Simulation summary

Formula	Symmetry	Case	measured	Method	Remark	Result
Al₄Ag₃CuCo₂	Amm2	-	-	PBEsol	-	formation energy per atom 0.2 eV per atom
Mg₈SiSn₃(111) surface	Pm-3m	3.8 Å film	-	PBEsol	-	electron affinity (EA) 3.2 eV
φ-Al₁₀Mn₃	-	Co atom occupying an Al lattice site (12-fold site), 1 in 20	-	PBEsol	-	density of states N(E) averaged over approximately EF ± 0.4 eV 0.612 states/eV per atom; spin polarization around the Fermi energy 7.74 %; cell spin magnetic moment 2.101 μB; maximum spin magnetic moment on a single atom 0.425 μB
IrWNb₆	Amm2	neutral Nb vacancy (site 2 of 4), 32-atom cell	-	HSE06	-	density of states N(E) averaged over approximately EF ± 0.4 eV 0.581 states/eV per atom
Al₃Pt₂	P-3m1	Na atom occupying an Al lattice site (6-fold site), 1 in 18	-	r²SCAN+D3(BJ)	-	substitution energy E_sub 2.1 eV
BiY₆P₂Te₃	P-1	neutral Y vacancy (next to 1 Bi, 2 P and 3 Te), 36-atom cell, from the pure elements	-	r2SCAN	-	defect formation enthalpy ΔHf 2.6 eV
TiSc₄As₅	I4/m	neutral As vacancy (next to 5 Sc and 1 Ti), 40-atom cell	-	PBEsol	-	density of states N(E) averaged over approximately EF ± 0.4 eV 0.379 states/eV per atom
GaZnAu₂Sr	I-4m2	Cd atom occupying a Ga lattice site, 1 in 5	-	OFR2	doubtful: it includes the strain energy of another functional's geometry	substitution energy E_sub 0.3 eV
CaAg2SiSe4	I222	-	-	PBEsol	-	volume per atom 23 Å³/atom
gamma-TeO₂	P2₁2₁2₁	-	TeO2 (P41212): band gap 3.58 eV (powder, 295 K, diffuse reflectance)	PBEsol	-	calculated width of the largest electronic gap close to EF 2.911 eV; calculated energy gap between occupied and unoccupied states 2.911 eV
CuAg₃Au₁₂	P4/mmm	neutral Au vacancy (site 3 of 5), 32-atom cell	-	SOGGA11	-	density of states N(E) averaged over approximately EF ± 0.4 eV 0.304 states/eV per atom
V₂NiO₆(010) surface	Amm2	5.3 Å film	-	HSE06	-	maximum spin magnetic moment on a single atom 1.653 μB
h-MnLiBO₃	-	Pb atom occupying a Li lattice site, 1 in 6	-	DSH	not the ground state	calculated width of the largest electronic gap close to EF 2.609 eV; calculated energy gap between occupied and unoccupied states 2.609 eV; cell spin magnetic moment 29 μB; maximum spin magnetic moment on a single atom 4.466 μB
double perovskite RuGdSr₂O₆	-	-	-	r2SCAN	not the ground state	maximum spin magnetic moment on a single atom 6.904 μB
wolframite-type MoFeO₄(110) surface	-	7.1 Å film	-	PBEsol	-	total magnetic moment per atom 0.5 μB per atom
ZnBeMgTe₃	P3m1	-	-	MS0	-	electron band mass 0.16 mₑ